According to DFT (r2SCAN), SrFe4O7 (P312, trigonal) has a bulk modulus of 129 GPa.

According to DFT (r2SCAN), a (01-13) slab of TiSi15C16 (P3m1, trigonal) (remark: may be polar) has a surface energy of 3.23 J/m2.

According to hybrid DFT (HSE06), BiSc3Se6 (R-3) has a calculated band gap of 1.67 eV.

According to r²SCAN+rVV10, ZrPt3 (P63/mmc, hexagonal) has a volume of 16.1 Å³/atom. In the lab, ZrPt3 (Pm-3m) shows a volume of 15.88 Å³/atom (diffraction).

According to r²SCAN+U, FeGaAl2O6 (R3, rhombohedral) has a largest atomic moment of 3.94 μB, a magnetisation of 0.00 T and a lead of parallel spins over the best other order of -1 meV per magnetic atom.

According to the bands' velocities (r²SCAN, with PBEsol's spin-orbit correction), Ac4Mg3Cd5Al8 (P-4m2, tetragonal) (spin-orbit: if heavy) has a plasma energy in r2SCAN of 3.92 eV.

At the DFT (r2SCAN) level, Ti2Fe2Ir2ZnSi (P-4m2, tetragonal) shows a density of 11.08 g/cm³, an energy above competing phases of 75 meV/atom and a cohesive energy of 5.46 eV/atom.

At the r²SCANh level, lead(II) titanate (PbTiO3) (R3m, rhombohedral) shows a formation energy of -2.54 eV/atom. When PbTiO3 (distorted CaTiO3 type, P4mm) is measured, the formation enthalpy is -286.5 kcal/mol (298 K).

According to r²SCAN+rVV10, a (010) slab of Rb2TlP7 (Cc, monoclinic) has a surface energy of 0.25 J/m2.

According to DFT (r2SCAN), LiAu7 (Fm-3m, cubic) has a volume of 17.1 Å³/atom.

At the hybrid DFT (HSE06) level, gallium monophosphide (GaP) (P63mc, hexagonal) shows a calculated band gap of 2.23 eV. When GaP (F-43m) is measured, the band gap is 2.26 eV (300 K).

According to hybrid DFT (HSE06), NaSm3SiTe3S4 (P63) (remark: 4f levels left out) has a calculated band gap of 1.99 eV.

At the G0W0 with spin-orbit coupling level, stannic selenide (SnSe2) (R-3m, rhombohedral) shows a calculated band gap of 1.27 eV. Measurements on SnSe2 (phase not stated) find a band gap of 1.0 eV (indirect, bulk).

According to hybrid DFT (HSE06), AuSbS2 (P21/c) has a lattice thermal conductivity along a at 300 K by the Boltzmann equation in HSE06 of 0.59 W/(m K), a lattice thermal conductivity along b at 300 K by the Boltzmann equation in HSE06 of 0.52 W/(m K), a lattice thermal conductivity along c at 300 K by the Boltzmann equation in HSE06 of 0.90 W/(m K), a free path beyond which half of the heat is carried at 300 K by the Boltzmann equation in HSE06 of 8.2 nm, a mean lattice thermal conductivity with one isotope of each element at 300 K by the Boltzmann equation in HSE06 of 0.71 W/(m K) and a share of the heat-carrying phonons' scattering that is by four-phonon collisions at 300 K by the Boltzmann equation in HSE06 of 19.0 %.

According to DFT (r2SCAN), ZrNb2C3 (P63/mmc) has a bulk modulus of 276 GPa.

According to hybrid DFT (HSE06), InAl3P4 (Pmn21, orthorhombic) has a net magnetic moment of 0.00 μB/atom.

At the AMSET (on r²SCAN's bands) level, YMo2SbO9 (C2/c, monoclinic) shows a mobility of electrons in the photodiode of 2.9 cm²/(V s) and a mobility of holes in the photodiode of 0.7 cm²/(V s).

At the Boltzmann equation in r²SCAN+rVV10 level, famatinite InGa3As4 (temperature: 300) shows a mean lattice thermal conductivity in r2SCAN with dispersion forces at 300 K of 21.9 W/(m K), a lattice thermal conductivity in its worst direction at 300 K by the Boltzmann equation in r2SCAN of 20.94 W/(m K), a ratio of the best direction's lattice thermal conductivity to the worst's at 300 K by the Boltzmann equation in r2SCAN of 1.07, a mean width of the phonons, as a share of their frequency, at 300 K by the Boltzmann equation in r2SCAN of 0.65 % and a share of the lattice thermal conductivity that is tunnelling between modes at 300 K by the Boltzmann equation in r2SCAN of 0.69 %.

According to r²SCAN+rVV10, KBa2InTe3 (R3m, rhombohedral) has a calculated band gap of 1.46 eV.

At the HSE06+D3 level, Ga5As5H5I2BrCl2 (P3m1) shows a volume of 22.1 Å³/atom.

According to r²SCAN+U, the (10-2) surface of CoCr(BO3)2 (P2/c) has a surface energy of 1.60 J/m2.

At the DFT-PBEsol level, Be7B (Fm-3m, cubic) shows a volume of 7.6 Å³/atom.

At the a model fitted to full electron-phonon transport (PBEsol, on bands fitted to HSE06's, with spin-orbit coupling) level, RbAuS (Cmcm, orthorhombic) (carriers: holes) shows a best power factor with holes, as a mean over directions, by a model fitted to full matrix elements of 2.3 μW/(cm K²).

According to hybrid DFT (HSE06), Pb3Bi4O9 (R3, rhombohedral) has a calculated least direct gap of 3.10 eV, a calculated band gap with spin-orbit coupling of 2.89 eV, a density of 7.82 g/cm³ and an energy above competing phases of 76 meV/atom.